When TeO2 (paratellurite, P41212) is measured, the density is 5.99 g/cm³ (298 K). With HSE06, we obtain for TeO2 (tellurium dioxide) (Fdd2, orthorhombic) a b of 10.34 Å, a unit-cell parameter c of 4.556 Å, a ρ_calc of 5.452 g cm⁻³ and a mean distance to the closest neighbouring atom of 1.871 Å.
Calculations on CaMg3H4P4 (P2) with PBEsol (remark: doubtful) yield a b of 4.685 Å.
With r2SCAN, we obtain for Li3PSe4 (lithium tetraselenophosphate) (Pmn21, orthorhombic) (at a pressure of 6 GPa) (remark: doubtful: two programs disagree under PBEsol) a b of 6.602 Å, a unit-cell parameter c of 6.270 Å, a ρ_calc of 3.839 g cm⁻³, a mean distance to the closest neighbouring atom of 2.260 Å, a shortest P–neighbor distance in the first coordination shell of 2.176 Å and a longest P bond length in the first coordination shell of 2.187 Å.
In experiments on H3BOF4 (P-1), a = 4.758, b = 6.047, c = 6.352 Å (on the paper's own axes). With r2SCAN+D3(BJ), we obtain for H3BOF4 (P-1, triclinic) (at a pressure of 3 GPa) (remark: doubtful: two programs disagree under rVV10) a b of 5.835 Å, a longest F bond length in the first coordination shell of 1.594 Å and a relative volume change of -10.69 %.
With r2SCAN, we obtain for Co3Ga2B2 (Cmmm, orthorhombic) (remark: doubtful: two programs disagree under PBEsol) a b of 16.72 Å.
With PBEsol, we obtain for RbAsF4 (C2) a b of 4.725 Å, a unit-cell parameter c of 6.474 Å, a ρ_calc of 3.459 g cm⁻³, a mean distance to the closest neighbouring atom of 2.013 Å and an average distance d_avg from Rb to the 8 nearest atoms of 2.965 Å.
With r2SCAN+D3(BJ), we obtain for H3F2 (P1, triclinic) (at a pressure of 6 GPa) (remark: doubtful) a b of 3.337 Å, a unit-cell parameter c of 6.708 Å, a mean distance to the closest neighbouring atom of 0.941 Å and a longest H bond length in the first coordination shell of 0.995 Å.
Calculations on LiO8 (C2, monoclinic) with r2SCAN (remark: doubtful) yield a b of 6.017 Å and a mean distance to the closest neighbouring atom of 1.318 Å.
With PBEsol, we obtain for InSb2Se (P-1, triclinic) (remark: doubtful) a b of 7.146 Å.
With r2SCAN+D3(BJ), we obtain for CN2OS2 (P212121) (at 4 GPa) a b of 9.152 Å, a unit-cell parameter c of 10.06 Å, a ρ_calc of 2.319 g cm⁻³, a mean distance to the closest neighbouring atom of 1.405 Å, a shortest O–neighbor distance in the first coordination shell of 1.466 Å and a longest O bond length in the first coordination shell of 1.466 Å.
With r2SCAN+rVV10, we obtain for Ge3O4 (P21/c, monoclinic) (uniaxial strain ∥ [001]: +1.5%) a b of 4.456 Å, a unit-cell parameter c of 5.387 Å, a ρ_calc of 5.235 g cm⁻³, a mean distance to the closest neighbouring atom of 1.887 Å, a shortest Ge–neighbor distance in the first coordination shell of 1.883 Å and a longest Ge bond length in the first coordination shell of 1.934 Å.
With r2SCAN, we obtain for Au2InAlS2Se2 (C2, monoclinic) (remark: doubtful: two programs disagree under PBEsol) a b of 11.73 Å, a unit-cell parameter c of 5.687 Å, a shortest Au–neighbor distance in the first coordination shell of 2.316 Å and a longest Au bond length in the first coordination shell of 2.432 Å.
With r2SCAN, we obtain for Fr2AsOCl3F2 (Cm, monoclinic) (remark: doubtful: two programs disagree under PBEsol) a b of 9.445 Å and a mean shortest distance from F to any other atom of 1.804 Å.
Calculations on β-cobalt pyroarsenate (C2/m, monoclinic) (at a pressure of 15 GPa) with HSE06 (remark: doubtful: the cells may be in different spin or electronic states, so their differences needn't come from the stated change) yield a b of 8.079 Å, a unit-cell parameter c of 4.693 Å, a ρ_calc of 5.344 g cm⁻³, a mean distance to the closest neighbouring atom of 1.724 Å and a relative volume change of -10.35 %.
With r2SCAN+D3(BJ), we obtain for SeS2 (selenium disulfide) (C2, monoclinic) (uniaxial strain ∥ [010]: +1%) (remark: doubtful: two programs disagree under rev-vdW-DF2) a b of 4.379 Å.
Calculations on HgInNO (Pmc21, orthorhombic) with r2SCAN (remark: doubtful) yield a b of 6.093 Å.
Calculations on Cu2SiO3 (Cmc21, orthorhombic) (+1.6% equibiaxial strain in (100)) with rVV10 yield a b of 6.502 Å, a unit-cell parameter c of 5.405 Å, a ρ_calc of 4.194 g cm⁻³, a mean distance to the closest neighbouring atom of 1.741 Å, a shortest Cu–neighbor distance in the first coordination shell of 1.917 Å and a longest Cu bond length in the first coordination shell of 1.917 Å.
With rVV10, we obtain for GaCl (gallium monochloride) (Cmcm, orthorhombic) (uniaxial strain ∥ [001]: -0.8%) (remark: doubtful) a b of 11.54 Å.
Calculations on NiO2F (C2221, orthorhombic) with r2SCAN yield a b of 6.100 Å, a unit-cell parameter c of 4.681 Å, a ρ_calc of 4.880 g cm⁻³ and a mean distance to the closest neighbouring atom of 1.601 Å.
Calculations on Ru5Ga (Cmmm, orthorhombic) with PBEsol (remark: doubtful) yield a b of 11.54 Å.
When AgNCO (Cmcm) is measured, a = 3.88, b = 10.752, c = 5.804 Å (crystal structure redetermination, on the paper's own axes). When unstrained AgNCO (orthorhombic, Cmcm) is measured, the density is 4.107 g/cm³ (single crystal, X-ray density, X-ray diffraction). Calculations on AgNCO (Cmcm, orthorhombic) (+2% equibiaxial strain in (100)) with r2SCAN+D3(BJ) yield a b of 11.14 Å, a unit-cell parameter c of 5.939 Å, a ρ_calc of 4.288 g cm⁻³ and a mean distance to the closest neighbouring atom of 1.433 Å.
Calculations on RbSbO2 (C2/c) with HSE06 (remark: doubtful: two programs disagree under PBEsol) yield a b of 9.365 Å.
Calculations on AgGaCl3Br (P1) (+2% uniaxial strain along [100]) with HSE06 (remark: doubtful: two programs disagree under PBEsol) yield a b of 6.292 Å.
Calculations on ZnSbS (Pmn21, orthorhombic) with r2SCAN (remark: doubtful: two programs disagree under PBEsol) yield a b of 7.469 Å.